DFT results

compound  space group  system  theory  remark  highest zone-center phonon [cm⁻¹]  measured
Sc3InAl2N6  P3m1  -  DFT (r2SCAN)  without LO-TO splitting  724  -
HfZrN2O  I4mm  -  BEEF-vdW  without LO-TO splitting  752  -
MgSnO2  I4mm  -0.5% biaxial strain in the (100) plane  rVV10  without LO-TO splitting  554  -
MoNZr  P4/nmm, No. 129  external pressure of 12 GPa  MACE-MPA-0 (machine-learned potential)  without LO-TO splitting  595  -
Cl6CsSbZn  P312, No. 149  -  DFT-PBEsol  without LO-TO splitting  254  -
zirconium monosulfide  P4/nmm, No. 129  -  GFN1-xTB (tight binding)  without LO-TO splitting  200  -
delafossite copper indium oxide  R-3m, No. 166  under +2.4% shear between [0001] and [1-100]  WC  without LO-TO splitting  652  unstrained CuInO2 (3-layer polytype, R-3m): highest zone-centre phonon = 678 cm⁻¹ (powder, Raman)
AlHg3La  I4mm, No. 107  ε_biax = +1% in the (001) plane  SevenNet-l3i5 (machine-learned potential)  without LO-TO splitting  271  -
FeGeMn2  F-43m, No. 216  -  MACE-MPA-0 (machine-learned potential)  without LO-TO splitting  225  -
CO2  P42/mnm  at 6 GPa  PBEsol+D3  without LO-TO splitting  2373  CO2 (alpha-CO2 (cubic), Pa-3): highest zone-centre phonon = 2344 cm⁻¹ (film, 65 K, infrared transmission spectroscopy)
S3SeZr2  P-3m1, No. 164  -  MACE-MPA-0+D3(BJ) (machine-learned potential)  without LO-TO splitting  311  -
CdS2Se2Zn3  Cmm2, No. 35  -  DFT-PBEsol  without LO-TO splitting  298  -